Calculated properties

Cd2FeHgTe4 in Pmm2 was studied in HSE06, where its mean atomic volume equals 33.9 Å^3/atom.
Within PBEsol, Ce2 Cl5 O2 in Cmmm, orthorhombic is found to have a mean atomic volume of 26.1 Å^3/atom.
Na2In2S3Te in C2 was studied in HSE06, where its mean atomic volume equals 29.0 Å^3/atom.
C3 O1 V6 in R3, rhombohedral was studied in PET-OMAD-S (machine-learned potential), where its mean atomic volume equals 9.9 Å^3/atom.
Co1 F4 Ge1 in C2/c, monoclinic was studied in PET-OMat-S (machine-learned potential), where its mean atomic volume equals 13.3 Å^3/atom.
Experiment gives C16 F8 I2 (P21/c) at ambient pressure a volume of 15.33 Å³/atom (123 K, diffraction). Within r2SCAN+D3(BJ)-ATM, C16 F8 I2 in P2$_{1}$/c, monoclinic (at 2 GPa) is found to have a mean atomic volume of 13.4 Å^3/atom.
Within HSE06, Sr2IrCoSi2 in P-4m2 is found to have a mean atomic volume of 23.7 Å^3/atom.
Within PBEsol, Ag1 Cu7 in Fm$\bar{3}$m, cubic is found to have a mean atomic volume of 12.1 Å^3/atom.
XeF2 in I4/mmm (at 4 GPa) was studied in MACE-MPA-0+D3(BJ) (machine-learned potential), where its mean atomic volume equals 18.7 Å^3/atom.
Ag1 Br6 Pd1 in C2/m, monoclinic (+0.5% biaxial strain in the (001) plane) was studied in r2SCAN+D3(BJ), where its mean atomic volume equals 28.7 Å^3/atom.
Within SevenNet-0 (machine-learned potential), Ag1 Cu4 Ru2 in R3m, rhombohedral is found to have a mean atomic volume of 13.5 Å^3/atom.
Pt1 Ti7 in Fm$\bar{3}$m, cubic was studied in rMS-RPBEl, where its mean atomic volume equals 16.8 Å^3/atom.
Pb7 S6 Se2 Sn1 in P2/m, monoclinic (+1.5% biaxial strain in the (100) plane) was studied in MACE-MPA-0 (machine-learned potential), where its mean atomic volume equals 28.2 Å^3/atom.
Within MACE-MPA-0 (machine-learned potential), Bi1 P3 Sc4 in Pm$\bar{3}$m, cubic is found to have a mean atomic volume of 20.9 Å^3/atom.
When Fe1 La1 O3 (Pnma) is measured, the volume is 12.11 Å³/atom (diffraction). Within PET-OMat-S (machine-learned potential), Fe1 La1 O3 in Imma, orthorhombic is found to have a mean atomic volume of 12.5 Å^3/atom.
AlB2N3 in C2/m was studied in vdW-DF, where its mean atomic volume equals 11.0 Å^3/atom.